Computed values

zinc blende MgSe (space group F-43m, #216) by PBEsol → calculated smallest direct gap 2.525 eV [measured: band gap 4.0 eV (zincblende)]
PbSnO3 (space group P4mm, #99) by PBEsol → calculated smallest direct gap 2.062 eV [measured: PbSnO3 (Fd-3m): band gap 2.8 eV (powder, UV-vis diffuse reflectance)]
moissanite-6H (SiC), biaxial ε_∥ = +2%, (0001) plane by PBE+D3(BJ) → calculated smallest direct gap 3.122 eV [measured: unstrained SiC (3C, F-43m): smallest direct gap 6.0 eV (298 K)]
wurtzite GaSb (space group P63mc, #186) by HSE06 → calculated smallest direct gap 0.242 eV [measured: GaSb (P63mc): band gap 0.84 eV (nanostructure, monochromated valence EELS onset)]
rutile-type SiO2, 2 GPa by HSE06@PBE → calculated smallest direct gap 7.631 eV [measured: SiO2 (P42/mnm) at ambient pressure: optical gap 8.75 eV (single crystal, 290 K, optical absorption threshold)]
ordered Ge0.25Si0.75 (space group Pmn21, #31) by HSE06@PBE → calculated smallest direct gap 1.190 eV
Lu4AlNbO10 (space group Cc), +4.5% biaxial strain in the (001) plane, other dimensions held by HSE03 → calculated smallest direct gap 4.996 eV
ordered Hg0.5Zn0.5PtF6 (space group P-1, #2) by PBEsol → calculated smallest direct gap 1.978 eV
orthorhombic CaH2, under +6.75% shear between [001] and [100] by PBE0@PBE → calculated smallest direct gap 5.586 eV
ordered ZnS0.6Se0.4 (space group Cm, #8) by HSE06+D3(BJ)-ATM → calculated smallest direct gap 2.915 eV
NaCaAsO4 (space group Pnma, #62), biaxial ε_∥ = +1.5%, (001) plane by B3LYP → calculated smallest direct gap 5.668 eV
wurtzite BeTe by GW (G0W0 from PBE) → calculated smallest direct gap 3.724 eV [measured: BeTe (F-43m): smallest direct gap 4.1 eV (298 K)]
Na6S5O (space group P3, #143), +1% uniaxial deformation along [1-100] by PBEsol → calculated smallest direct gap 1.174 eV
TlCl (space group Fm-3m, #225) by PBEsol → calculated smallest direct gap 2.414 eV [measured: TlCl (Pm-3m): smallest direct gap 3.42 eV]
w-BN by B3LYP → calculated smallest direct gap 10.38 eV [measured: BN (hexagonal (h-BN), P63/mmc): smallest direct gap 6.4 eV (film, 300 K, photocurrent spectroscopy)]
HfSeTe, isolated sheet, both in-plane lattice constants changed by +4.8% by RPBE → calculated smallest direct gap 1.036 eV
Mg2CaHgSe4 (space group R3m, #160) by PBE → calculated smallest direct gap 1.034 eV
ordered In0.625Ga0.375Te (space group P3m1, #156) by HSE06@PBE → calculated smallest direct gap 0.719 eV
ordered Sc0.6Ga0.4N (space group I4/mmm, #139) by PBE → calculated smallest direct gap 0.227 eV
Sn2SSe (space group Amm2), on the lattice of Pb2SSe by LDA → calculated smallest direct gap 0.581 eV
hexagonal InGaO3 (space group P63/mmc, #194) by LAK → calculated smallest direct gap 2.723 eV [measured: InGaO3 (β-Ga2O3 type, C2/m): band gap 3.3 eV (approximate)]
YScN2 (space group P4/mmm, #123) by PBE0 → calculated smallest direct gap 1.708 eV
Ge-I by PBE0 → calculated smallest direct gap 0.659 eV
MgSb2O6 (space group P42/mnm, #136), +3% biaxial strain in (001), no Poisson relaxation by PBE0@PBE → calculated smallest direct gap 2.999 eV [measured: unstrained MgSb2O6 (P42/mnm): optical gap 4.3 eV (powder, optical)]